Cs2InGaSe4 (space group C2, No. 5)
functional: SCAN+rVV10
volume: 35.2 Å³/atom

K2Li4BiAs (space group Pmm2, No. 25)
functional: Hartree-Fock
volume: 28.6 Å³/atom

In5GaP4Sb2 (space group C222, No. 21), -0.5% uniaxial strain along [010]
functional: PBEsol
volume: 27.2 Å³/atom

YSc3O6 (space group R-3, No. 148)
functional: PET-OMat-S (machine-learned potential)
volume: 13.4 Å³/atom

Zn2SnSiO6 (space group R3)
functional: r²SCAN+rVV10
volume: 10.0 Å³/atom

Sr2ScNbO6 (space group C2/m, No. 12)
functional: MACE-MPA-0 (machine-learned potential)
volume: 13.6 Å³/atom

TiCuGa2 (space group P4/mmm, No. 123)
functional: r²SCAN-L
volume: 14.3 Å³/atom

Sc2InGaN4 (space group P3m1, No. 156)
functional: optB88-vdW
volume: 14.1 Å³/atom

Bi3SbS4Br4 (space group P1, No. 1), +1.2% biaxial strain in the (100) plane
functional: LDA
volume: 26.3 Å³/atom

Zr2AuCd (space group P4mm)
functional: WC
volume: 20.2 Å³/atom

Ti3MoSi2Ge2 (space group Pmm2, No. 25)
functional: HSE06
volume: 15.2 Å³/atom

Heusler NbRu2Al, -0.8% uniaxial strain along [001]
functional: r²SCAN+SOC
volume: 14.5 Å³/atom
observed: unstrained NbRu2Al (Fm-3m): volume 14.43 Å³/atom (diffraction)

ScAuGe (space group P63mc)
functional: MS-PBEl
volume: 18.6 Å³/atom
observed: volume 18.34 Å³/atom (diffraction)

Mg4SSe2Te (space group Pmm2, No. 25)
functional: LDA
volume: 26.1 Å³/atom

HfNbGaC (space group P-3m1, No. 164)
functional: SevenNet-l3i5 (machine-learned potential)
volume: 15.5 Å³/atom

Ti3AsN2 (space group P6_3/mmc, No. 194)
functional: PBEsol
volume: 11.4 Å³/atom